When InLiBr₄ (space group I4̄) is calculated with hybrid DFT (HSE06), the calculated smallest direct gap is 4.08 eV. When PtPdI₈ (space group Cmmm) is calculated with r2SCAN with spin-orbit coupling, the E_inv (r2SCAN, negative for inverted bands) is -0.28 eV. When Al₂Y (space group P6₃/mmc) is calculated with DFT (PBEsol), the D_calc is 3.98 g/cc and the electronic density of states at the Fermi level N(EF) is 0.66 per eV per atom. When Al2Y (Fd-3m) is measured, the density is 3.933 g/cm³ (X-ray density). When PdCuBa₂F₂ (space group R3m) is calculated with phonons alone in PBEsol, at 300 K, the electron mean free path at room temperature is 16.6 nm. We ran DFT (r2SCAN) on Ga₅Pr₃O₁₂ garnet and found that its pressure coefficient of the mean refractive index is -0.89 10⁻³ per GPa, its maximum stress-optic coefficient is 3.35 per TPa, its maximum acousto-optic figure of merit M2 for longitudinal waves is 0.55 10⁻¹⁵ s³/kg and its max. Brillouin FOM (n⁷p²/ρv) is 2.0 10⁻⁹ m² s/kg. We ran r2SCAN+rVV10 on NaTi2S4 (space group P2/m) (remark: the magnetic order is undecided) and found that its net magnetic moment μ is 0.01 μ_B/atom. We ran hybrid DFT (HSE06) on LiZnI6Br (space group P1) and found that its calculated band gap is 1.88 eV. When Ir₂Sn₃Te₃ (space group R3̄) (gap: own, wavelength: 589, thickness: 500) is calculated with r2SCAN+rVV10 with independent particles and r2SCAN+rVV10's gap, where absorption reaches 1 per μm, the optical absorption edge taken at α = 1 μm⁻¹ is 0.56 eV. When KSrNbO4 (space group P4/nmm) is calculated with hybrid DFT (HSE06), the calculated band gap is 2.84 eV. We ran r2SCAN+rVV10 on SbI3 (space group C2/m) and found that its enthalpy of formation is -0.34 eV per atom. In experiments on SbI3 (BiI3 type, R-3), the formation enthalpy is -100 kJ/mol. We ran hybrid DFT (HSE06) on RuPSe (space group P21/c) and found that its calculated smallest direct gap is 2.18 eV. We ran r2SCAN+rVV10 on CdI2-type TiTe₂ and found that its D_calc is 6.14 g/cc, its E_compound − E_competing phases is -34 meV atom⁻¹, its cohesive energy (E_coh) is 4.14 eV per atom and its electronic density of states at the Fermi level N(EF) is 0.42 per eV per atom. In experiments on it, the density is 6.26 g/cm³ (CdI2 type, X-ray diffraction) and the cohesive energy is 3.84 eV per atom (heats of formation). When hexagonal CdLiBO₃ is calculated with DFT (r2SCAN), the average volume per atom is 10.8 Å³/atom. In experiments on CdLiBO3 (P-6), the volume is 10.83 Å³/atom (diffraction). When InMn₂CuS₄ (space group Pm) is calculated with DFT (r2SCAN), the enthalpy of formation is -0.85 eV per atom. When TlYO2 (space group P63/mmc) is calculated with a calculation of effective masses (r2SCAN on HSE06's structure, without spin-orbit coupling), the mh* along the lightest direction is 0.35 m_0, the effective hole mass mh* along the direction of largest mass is 2.24 m_0, the VB1–VB2 splitting at the VBM is 0.81 eV, the closest approach in energy of the next band to the lowest conduction band in the vicinity of the CBM is 0.00 eV, the smallest energy separation to the next band among states near the valence band maximum is 0.65 eV and the energy separation between the CBM and the opposite-spin conduction band edge is 0.00 eV. We ran r2SCAN+D4 on BiOBr₂ (space group C2/m) and found that its enthalpy of formation is -0.94 eV per atom. We ran DFT (PBE) on InZnPdCe (space group F4̄3m) and found that its average volume per atom is 20.8 Å³/atom. When CaBa₂SeO₆ (space group Fm3̄m) is calculated with DFT (r2SCAN), the calculated EP at the smallest direct gap is 0.00 eV. We ran DFT (r2SCAN) on Zn₃AuK (space group I4mm) and found that its D_calc is 6.72 g/cc, its E_compound − E_competing phases is 105 meV atom⁻¹, its cohesive energy (E_coh) is 1.85 eV per atom and its electronic density of states at the Fermi level N(EF) is 0.33 per eV per atom. When SrCuSb (space group P63/mmc) is calculated with DFT (r2SCAN), the D_calc is 5.79 g/cc, the E_compound − E_competing phases is -55 meV atom⁻¹ and the cohesive energy (E_coh) is 3.58 eV per atom. We ran DFT (r2SCAN) on Be₂MgF₆ (space group C2) and found that its calculated smallest direct gap is 8.13 eV. When LiO₂ (space group C2/m) is calculated with optB86b-vdW, the net magnetic moment μ is 0.00 μ_B/atom. We ran r2SCAN+rVV10 on Rb₂Te₂ (space group P6̄2m) and found that its frequency of the lowest Γ-point optical mode is 27 1/cm and its highest zone-centre vibrational frequency including the LO shift is 176 1/cm. When SbOCl (space group Pnma) is calculated with DD-r2SCANH with spin-orbit coupling, the calculated band gap is 4.84 eV. We ran r2SCAN+rVV10 on TiS3 (space group P21/m) and found that its average volume per atom is 18.6 Å³/atom. Measurements on TiS3 (P21/m) find a volume of 18.12 Å³/atom (293 K, diffraction). We ran DFT (r2SCAN) on ZrPa (space group Pnma) and found that its enthalpy of formation is 0.10 eV per atom. We ran r2SCAN+rVV10 on RbAgTe (space group P63/mmc) and found that its me* is 0.12 m_0. When BiSBr (space group P3m1) is calculated with r2SCAN+D4, averaged at 300 K, the average hole effective mass is 1.32 m_0. When MoSe (space group P6₃/m) is calculated with r2SCAN+rVV10, the net magnetic moment μ is 0.00 μ_B/atom. We ran r2SCAN+rVV10 on Pt₂SrSi₂ (space group P4/nmm) and found that its net magnetic moment μ is 0.00 μ_B/atom. We ran DFT (r2SCAN) on PtRhLuCa (space group F4̄3m) and found that its enthalpy of formation is -0.89 eV per atom. When Cs₂As₂N (space group Fmmm) is calculated with DFT (PBE), the D_calc is 3.92 g/cc, the E_compound − E_competing phases is 223 meV atom⁻¹ and the cohesive energy (E_coh) is 2.68 eV per atom.